Calculated properties

At the HSE06@PBE level, GeSiO4 [Ima2] (at 1.5 GPa) shows a calculated direct gap E_g,dir of 5.887 eV.
According to GW (G0W0@PBEsol), In2SeS [P-6m2] has a calculated direct gap E_g,dir of 1.044 eV.
At the PBE0@PBE level, ordered Mg0.5Cd0.25Zn0.25O [Pm] (+2% biaxial strain in the (001) plane, other dimensions held) shows a calculated direct gap E_g,dir of 3.433 eV.
At the GW (G0W0@PBE) level, ScGaAl2N4 [P4mm] shows a calculated direct gap E_g,dir of 1.992 eV.
According to HSEsol, BaCaHf2O6 [Pmm2] has a calculated direct gap E_g,dir of 5.413 eV.
At the GW (G0W0@PBE) level, SrTiO3 [R3m] shows a calculated direct gap E_g,dir of 4.151 eV. In experiments on SrTiO3 (perovskite, Pm-3m), the smallest direct gap is 3.75 eV (ellipsometry).
At the DFT (PBE) level, Al3AsSb2 [P3m1] shows a calculated direct gap E_g,dir of 0.315 eV.
At the HSEsol level, tetragonal gamma-lithium aluminum oxide shows a calculated direct gap E_g,dir of 6.366 eV.
At the r2SCAN0 level, Hf2ZrTiO8 [Pm] shows a calculated direct gap E_g,dir of 5.731 eV.
According to DFT-LDA, ordered Sn0.25Ge0.75Te [Pm] (+3% biaxial strain in the (001) plane) has a calculated direct gap E_g,dir of 0.308 eV.
According to PBE0@PBE, Na3As-type rubidium antimonide (-3% uniaxial strain along [1-100]) has a calculated direct gap E_g,dir of 1.446 eV. When unstrained Rb3Sb (β, Fm-3m) is measured, the band gap is 1.0 eV.
At the DFT (PBEsol) level, Ba2TiSnO6 [P4mm] (+1% biaxial strain in the (001) plane) shows a calculated direct gap E_g,dir of 2.558 eV.
At the PBEsol0 level, InAl3As4 [Amm2] shows a calculated direct gap E_g,dir of 2.416 eV.
At the DFT (PBE) level, ordered AlAs0.5Sb0.5 [R3m] (+4.5% shear strain between [1-100] and [0001]) shows a calculated direct gap E_g,dir of 0.340 eV.
At the GW (G0W0@PBE) level, gamma-cuprous bromide shows a calculated direct gap E_g,dir of 0.967 eV. When CuBr (F-43m) is measured, the optical gap is 2.97 eV (the lowest exciton, extrapolated to 0 K).
According to DFT (PBE), BN [Fmm2] has a calculated direct gap E_g,dir of 4.498 eV. As measured, BN (hexagonal (h-BN), P63/mmc) has a smallest direct gap of 6.45 eV (film, doped, 300 K, photocurrent excitation spectroscopy).
At the r2SCAN meta-GGA level, willemite-II silicon nitride shows a calculated direct gap E_g,dir of 4.891 eV. Measurements on Si3N4 (cubic spinel, Fd-3m) find a band gap of 4.8 eV (powder, soft X-ray absorption and emission spectroscopy).
According to B3LYP, YSc2In3N6 [Cm] has a calculated direct gap E_g,dir of 3.002 eV.
At the B3LYP level, In2AlAs3 [P3m1] (-3.6% uniaxial strain along [11-20], other dimensions held) shows a calculated direct gap E_g,dir of 1.298 eV.
According to DFT-LDA, calcite calcium carbonate has a calculated direct gap E_g,dir of 5.113 eV.
At the rev-vdW-DF2 level, Al3B5N8 [Pmm2] (at 2 GPa) shows a calculated direct gap E_g,dir of 2.816 eV.
According to PBE0, ordered In0.5Ga0.5P [P3m1] (-4.5% biaxial strain in the (0001) plane, other dimensions held) has a calculated direct gap E_g,dir of 2.646 eV. Experiment gives unstrained In0.5Ga0.5P (alloy, F-43m) a band gap of 1.9 eV (298 K, direct, random alloy (disordered Ga/In)).
According to GW (G0W0@PBEsol), rock-salt RbCl [Fm-3m] has a calculated direct gap E_g,dir of 7.815 eV. As measured, RbCl (Fm-3m) has a band gap of 8.2 eV (NaCl type).
At the HSEsol level, KLaHfPbO6 [F-43m] shows a calculated direct gap E_g,dir of 4.338 eV.